Simulation summary

formula & space group & case & method & computed bandgap [eV] & observed \\
\hline
rutile-type silica (110) & - & slab thickness = 8.9 Å & DFT-PBEsol & 3.50 & bulk SiO2 (P42/mnm): optical gap 8.75 eV (single crystal, 290 K, optical absorption threshold) \\
BeHgZnTe$_{3}$ (beryllium mercury zinc telluride) & Cm & (010) surface plane, slab thickness = 4.3 Å & PBE+D3(BJ) & 2.04 & - \\
Cd$_{2}$ZnSSe$_{2}$ (100) & I$\bar{4}$m2 & slab thickness = 10.5 Å & HSE06@PBE & 2.25 & - \\
TaSiAs (100) & P4/nmm & slab thickness = 8.7 Å & DFT-r2SCAN & 0.00 & - \\